DFT results

At the DD-RSH-CAM, as a correction to r²SCAN level, the (0001) Ba₄Nb₂O₉ surface [P6₃/m, No. 176] shows a DD-RSH-CAM ionization potential of 5.10 eV and an EA (DD-RSH-CAM) of -1.71 eV.
At the DD-RSH-CAM, as a correction to r²SCAN+rVV10 level, the (10-11) surface of CaAg2Se2 [P-3m1] shows a DD-RSH-CAM ionization potential of 5.50 eV and an EA (DD-RSH-CAM) of 3.64 eV.
According to DD-RSH-CAM, as a correction to r²SCAN+rVV10, the (101̄) Na₃Mg₂SbS₆ surface [C2/m, No. 12] has a DD-RSH-CAM ionization potential of 6.49 eV and an EA (DD-RSH-CAM) of 3.81 eV.
At the DD-RSH-CAM, as a correction to r²SCAN+rVV10 level, the (101̄4) Ca₂Mg(CO₃)₃ surface [P3̄c1, No. 165] shows a DD-RSH-CAM ionization potential of 9.40 eV and an EA (DD-RSH-CAM) of -0.56 eV.
At the DD-RSH-CAM, as a correction to r²SCAN level, the (112̄0) rhombohedral tetraaluminium tricarbide surface shows a DD-RSH-CAM ionization potential of 5.14 eV and an EA (DD-RSH-CAM) of 2.82 eV.
At the DD-RSH-CAM, as a correction to r²SCAN+rVV10 level, the (100) lithium tellurate surface [P4₁22, No. 91] shows a DD-RSH-CAM ionization potential of 9.12 eV and an EA (DD-RSH-CAM) of 2.45 eV.
At the DD-RSH-CAM, as a correction to r²SCAN level, the (010) surface of Mg3Te2Se [Cc] (against: CdTe) shows a DD-RSH-CAM ionization potential of 6.84 eV and an EA (DD-RSH-CAM) of 2.96 eV.
At the DD-RSH-CAM, as a correction to r²SCAN+rVV10 level, the (001) Er(OH)Se surface [P2₁/m, No. 11] (remark: about 0.7 eV more on a face of like energy; 4f levels left out) shows a DD-RSH-CAM ionization potential of 5.18 eV and an EA (DD-RSH-CAM) of 1.55 eV.
According to DD-RSH-CAM, as a correction to r²SCAN, the (001) barium metasilicate surface [P2₁2₁2₁, No. 19] has a DD-RSH-CAM ionization potential of 7.76 eV and an EA (DD-RSH-CAM) of -0.85 eV.
At the DD-RSH-CAM, as a correction to r²SCAN level, the (011) surface of K2Si4O9 [P-1] shows a DD-RSH-CAM ionization potential of 7.56 eV and an EA (DD-RSH-CAM) of -1.90 eV.
According to DD-RSH-CAM, as a correction to r²SCAN, the (101) surface of CaAlSiN3 [P21] has a DD-RSH-CAM ionization potential of 6.06 eV and an EA (DD-RSH-CAM) of 0.29 eV.
According to DD-RSH-CAM, as a correction to r²SCAN+rVV10, the (110) alpha-copper indium selenide surface has a DD-RSH-CAM ionization potential of 5.88 eV and an EA (DD-RSH-CAM) of 4.54 eV. Measurements on CuInSe2 (I-42d) find an electron affinity of 4.58 eV. Measurements on CuInSe2 (I-42d) find an ionisation energy of 5.65 eV (single crystal, (011) face, photoelectron spectroscopy).
According to DD-RSH-CAM, as a correction to r²SCAN, the (0001) GaAl₃O₆ surface [R3̄, No. 148] (remark: from the mean of two faces 0.5 eV apart) has a DD-RSH-CAM ionization potential of 8.69 eV and an EA (DD-RSH-CAM) of -0.03 eV.
At the DD-RSH-CAM, as a correction to r²SCAN+rVV10 level, the (010) Cs₂Ag₂ZrTe₄ surface [C222, No. 21] shows a DD-RSH-CAM ionization potential of 2.89 eV and an EA (DD-RSH-CAM) of 0.66 eV.
At the DD-RSH-CAM, as a correction to r²SCAN+rVV10 level, the (101̄0) La₃CuSiS₇ surface [P6₃, No. 173] shows a DD-RSH-CAM ionization potential of 6.32 eV and an EA (DD-RSH-CAM) of 3.30 eV.
According to DD-RSH-CAM, as a correction to r²SCAN+rVV10, the (010) surface of orthorhombic CaHfO3 [Pnma] (remark: from the mean of two faces 1.5 eV apart; about 1.2 eV more on a face of like energy) has a DD-RSH-CAM ionization potential of 7.13 eV and an EA (DD-RSH-CAM) of -0.49 eV.
At the DD-RSH-CAM, as a correction to r²SCAN+rVV10 level, the (202̄5) silver(I) hexafluoroarsenate surface [R3̄, No. 148] (remark: a learned potential puts a cut that couldn't be used 0.35 J/m² lower) shows a DD-RSH-CAM ionization potential of 10.67 eV and an EA (DD-RSH-CAM) of 2.32 eV.
According to DD-RSH-CAM, as a correction to r²SCAN+rVV10, the (100) orthorhombic germanium(II) sulfide surface has a DD-RSH-CAM ionization potential of 5.08 eV and an EA (DD-RSH-CAM) of 3.43 eV. Measurements on GeS (Pnma) find an electron affinity of 4.11 eV (photoemission ionisation energy minus band gap). Measurements on GeS (orthorhombic (GeS-type, Pnma)) find an ionisation energy of 5.7 eV (photoemission).
According to DD-RSH-CAM, as a correction to r²SCAN+rVV10, the (0001) surface of CsK2Ho(PO4)2 [P-3m1] (remark: 4f levels left out) has a DD-RSH-CAM ionization potential of 8.17 eV and an EA (DD-RSH-CAM) of -1.21 eV.
According to DD-RSH-CAM, as a correction to r²SCAN, the (110) surface of AgMg2GaSe4 [I-42m] (atoms: as cut, against: ZnSe) (remark: from the mean of two faces 1.0 eV apart) has a DD-RSH-CAM ionization potential of 6.09 eV and an EA (DD-RSH-CAM) of 2.92 eV.
According to DD-RSH-CAM, as a correction to r²SCAN, the (111) surface of antifluorite Mg2Ge [Fm-3m] (atoms: as cut) has a DD-RSH-CAM ionization potential of 3.03 eV and an EA (DD-RSH-CAM) of 2.54 eV.
At the DD-RSH-CAM, as a correction to r²SCAN+rVV10 level, the (11-20) surface of ZnAlSbTe [R3m] shows a DD-RSH-CAM ionization potential of 5.41 eV and an EA (DD-RSH-CAM) of 3.13 eV.
At the DD-RSH-CAM, as a correction to r²SCAN+rVV10 level, the (001) Bi₂OSe₂ surface [P4/nmm, No. 129] shows a DD-RSH-CAM ionization potential of 5.30 eV and an EA (DD-RSH-CAM) of 4.39 eV.
At the DD-RSH-CAM, as a correction to r²SCAN+rVV10 level, the (001) Ba₂WO₅ surface [Pnma, No. 62] shows a DD-RSH-CAM ionization potential of 5.49 eV and an EA (DD-RSH-CAM) of 0.02 eV.